| crystal | space group | case | experiment | theory | remark | result |
|---|---|---|---|---|---|---|
| akimotoite (MgSiO3) | R-3 | - | C44 104 GPa (single crystal, Brillouin spectroscopy at room conditions), Poisson's ratio 0.24 (akimotoite), longitudinal speed of sound 10.11 km/s (ilmenite, 298 K, VRH aggregate from single-crystal moduli), transverse speed of sound 5.89 km/s (akimotoite), Debye temperature 943 K (from elastic constants, from the density and sound velocities measured by Weidner and Ito) | DFT-PBE | - | C44 93.93 GPa; Poisson's ratio ν_H in the Hill approximation 0.242; polycrystalline longitudinal sound velocity 9.736 km/s; v_t (polycrystal) 5.683 km/s; Debye temperature Θ_D from the average sound velocity 900.7 K |
| TiVO4 | P-421m | (100) facet, d_slab = 4.6 Å | - | WC | - | WF 5.1 eV |
| Sc6YGaN8 | P-1 | - | - | LAK | - | calculated band-gap energy 0.9 eV |
| Si-II | - | neutral interstitial hydrogen, pure-element reservoirs, 32-atom supercell | - | DFT-r2SCAN | doubtful: it includes the strain energy of another functional's geometry | E_f 0.8 eV |
| NbTi3Si4 | Pmmm | neutral antisite silicon on the niobium sublattice, 32-atom host supercell | - | DFT-PBE | - | density of states within about 0.4 eV of the Fermi energy 0.564 states/eV per atom |
| Ir | - | (001) facet, d_slab = 15.3 Å | - | DFT-PBEsol | - | density of states within about 0.2 eV of the Fermi energy 1.054 states/eV per atom |
| ordered InSe0.5S0.5 | - | neutral sulfur-site vacancy in a sheet, 36-atom host supercell | - | DFT (LDA) | - | electron affinity χ 5.0 eV |
| Mg6Sb2PAs | C2/m | - | - | DFT-PBEsol | - | average volume per atom 25 Å³ per atom |
| AlGaPBr | - | free-standing 2D crystal | - | DFT-PBEsol | - | electron affinity χ 4.9 eV |
| RuFe2Ni | P4/mmm | (110) facet, d_slab = 8.4 Å | - | DFT-PBE | doubtful: it includes the strain energy of another functional's geometry | surface energy 2.1 J m⁻² |
| Li3Bi | P63/mmc | (0001) surface, 17.0 Å film | - | RPBE | - | electron affinity χ 2.3 eV |
| Li2GaAlO4 | C2/m | (010) facet, d_slab = 7.2 Å | - | DFT-PBE | - | ionisation energy 5.8 eV |
| SrCu2O3 | Cmmm | (100) facet, d_slab = 7.8 Å | - | WC | - | ionisation energy 4.2 eV |
| ordered Mg0.5Zn0.5O | R-3m | (10-10) facet, d_slab = 3.5 Å | - | DFT (LDA) | doubtful: it includes the strain energy of another functional's geometry | surface energy 2.1 J m⁻² |
| WMoSe4 | P-6m2 | - | Mo0.5W0.5Se2 (monolayer, P63/mmc): optical gap 1.65 eV (monolayer, 12 K, photoluminescence) | PBE+D3(BJ) | - | calculated maximum bandgap in the neighbourhood of the Fermi energy 0.771 eV; calculated occupied-unoccupied gap 0.771 eV |
| NaLiSi4N6 | Cm | - | - | PET-MAD-S 1.6 (machine-learned potential) | - | average volume per atom 10 Å³ per atom |
| NbMoS4 | C2/m | sheet, 2 layers | - | PBE+D3(BJ) | - | mean nearest-neighbor separation 2.417 Å; z_max − z_min of the atomic positions 9.108 Å; avg. interlayer spacing 5.959 Å |
| ordered PtGe0.5Si0.5 | Pmn21 | (100) facet, d_slab = 7.3 Å | - | DFT-PBEsol | - | mean nearest-neighbor separation 2.408 Å; vertical distance between the film's topmost and bottommost nuclei 5.796 Å; minimum distance between any two atoms 2.345 Å |
| Ni | - | film, in (0001) orientation,, approximately 8 Å thick, with Fe on the outermost Ni sites | - | DFT (LDA) | - | magnetic moment per atom 1.4 μB per atom |
| GaAl3N3P | P3m1 | (11-20) facet, d_slab = 8.3 Å | - | revPBE | - | electron affinity χ 3.6 eV |
| GaSc5N6 | Pm | neutral gallium self-interstitial, pure-element reservoirs, 24-atom supercell | - | PET-OMat-S (machine-learned potential) | - | E_f 4.3 eV |
| InAl2N3 | P3m1 | (11-20) facet, d_slab = 9.8 Å | - | optB86b-vdW | doubtful: it includes the strain energy of another functional's geometry | surface energy 1.8 J m⁻² |
| Cd6S3Te2Se | P31m | - | - | DFT-PBEsol | doubtful: it includes the strain energy of another functional's geometry | ΔH_f -0.5 eV atom⁻¹ |
| InGa3Al2As6 | Pm | - | - | PBE+D3 | - | orientationally averaged effective hole mass (harmonic average) 0.113 m_e |